Calculations on WMoSe4 (P-6m2) with SevenNet-0+D3(BJ) (machine-learned potential) yield an average volume per atom of 20.1 Å³/atom.
Experimentally, SrS (Fm-3m) has a volume of 27.26 Å³/atom (diffraction). With r²SCAN, we obtain for rock-salt SrS (Fm-3m) an average volume per atom of 27.7 Å³/atom.